Task: estimate the DFT-HSE06 result for Sn3Te4 (space group Pm-3m).
Answer: V/N 32.7 Å^3/atom

Q: What does DFT-r2SCAN give for FeNi15Zn4 (space group P4/mmm)?
A: The V/N is 11.0 Å^3/atom.

Task: estimate the DFT-r2SCAN result for Tb3Ir3Ga8 (space group Immm).
Answer: V/N 17.9 Å^3/atom

Task: estimate the r²SCAN+rVV10 result for CrTaO4 (space group I41md).
Answer: V/N 10.8 Å^3/atom

Q: What does DFT-r2SCAN give for Mg2FeIr5B2 (space group P4/mbm)?
A: The V/N is 12.8 Å^3/atom.

Experiment gives Cd(OH)2 (Cm) a volume of 9.85 Å³/atom (diffraction).
Task: estimate the r²SCAN+D4 result for Cd(OH)2 (space group P-3m1).
Answer: V/N 9.8 Å^3/atom

Task: estimate the DFT-r2SCAN result for Er4Pd7Ga6 (space group Im-3m).
Answer: V/N 17.7 Å^3/atom

Q: What does DFT-r2SCAN give for Si(CN2)2 (space group Pn-3m)?
A: The V/N is 20.9 Å^3/atom.

Experiment gives ZrW2O8 (P213) a volume of 17.44 Å³/atom (diffraction).
Task: estimate the r²SCANh result for cubic ZrW2O8 (space group P213).
Answer: V/N 17.6 Å^3/atom

Task: estimate the r²SCAN+rVV10 result for BiPtSe (space group P213).
Answer: V/N 22.6 Å^3/atom

Task: estimate the DFT-r2SCAN result for Sc3As2Se (space group Immm).
Answer: V/N 20.4 Å^3/atom

Task: estimate the r²SCANh result for InBr2 (space group Pnna).
Answer: V/N 36.5 Å^3/atom

Task: estimate the DFT-r2SCAN result for Tm3InC (space group Pm-3m).
Answer: V/N 22.3 Å^3/atom

Experiment gives Ba4Ta2O9 (P63/m) a volume of 17.83 Å³/atom (diffraction).
Q: What does DFT-r2SCAN give for Ba4Ta2O9 (space group P-3c1)?
A: The V/N is 17.3 Å^3/atom.

Task: estimate the DFT-r2SCAN result for LiAg6Cd (space group C2/m).
Answer: V/N 17.3 Å^3/atom

Task: estimate the r²SCAN+rVV10 result for Al2BiSb (space group P-4m2).
Answer: V/N 30.5 Å^3/atom

Q: What does DFT-r2SCAN give for NaErF4 (space group I41/amd)?
A: The V/N is 12.6 Å^3/atom.

Q: What does r²SCAN+rVV10 give for Sc2GeTe4 (space group R-3m)?
A: The V/N is 29.1 Å^3/atom.

Task: estimate the DFT-r2SCAN result for La3RhSe2 (space group Immm).
Answer: V/N 28.3 Å^3/atom

Task: estimate the r²SCAN+U result for Sr3GaWO7 (space group I4mm).
Answer: V/N 13.4 Å^3/atom

Task: estimate the DFT-r2SCAN result for Cs3Cd7 (space group Cmmm).
Answer: V/N 37.0 Å^3/atom

Q: What does DFT-r2SCAN give for MgMnTe2 (space group P-4m2)?
A: The V/N is 32.6 Å^3/atom.

Q: What does DFT-r2SCAN give for TcCoGe4 (space group I4/mcm)?
A: The V/N is 14.8 Å^3/atom.

Task: estimate the DFT-r2SCAN result for BaRu2O6 (space group P-31m).
Answer: V/N 14.9 Å^3/atom

Q: What does DFT-r2SCAN give for YWB4 (space group Pbam)?
A: The V/N is 10.6 Å^3/atom.

Task: estimate the DFT-r2SCAN result for SiTeS (space group P21/c).
Answer: V/N 31.3 Å^3/atom

Task: estimate the r²SCAN+U result for Cr2Sb2O11 (space group R-3m).
Answer: V/N 14.5 Å^3/atom

Task: estimate the r²SCAN+U result for CuMg14CdO16 (space group Pmmm).
Answer: V/N 9.6 Å^3/atom

Q: What does DFT-r2SCAN give for Cu2CdGeSe2S2 (space group Pmn21)?
A: The V/N is 21.4 Å^3/atom.

Q: What does DFT-r2SCAN give for Ti5N2 (space group C2/c)?
A: The V/N is 13.1 Å^3/atom.

Task: estimate the DFT-HSE06 result for Cu2ZnGeTeS3 (space group Cm).
Answer: V/N 20.8 Å^3/atom

Q: What does DFT-r2SCAN give for Ir6Al2B (space group Fm-3m)?
A: The V/N is 13.5 Å^3/atom.